crystal & space group & case & expt. & method & result \\
\hline
CaMg2PdPt & Cmcm, no. 63 & - & - & DFT (r2SCAN) & cell volume per atom 20.6 Å³ per atom \\
LaRhP & I41md, no. 109 & -1.6% [110] uniaxial strain & - & r²SCAN+rVV10 & cell volume per atom 20.2 Å³ per atom \\
In5PAs3Sb & Imm2, no. 44 & - & - & DFT-PBEsol & formation energy from the elements -0.15 eV atom⁻¹ \\
rock-salt ScP & Fm-3m & - & volume 18.74 Å³/atom (diffraction) & hybrid DFT (HSE06) & cell volume per atom 18.7 Å³ per atom \\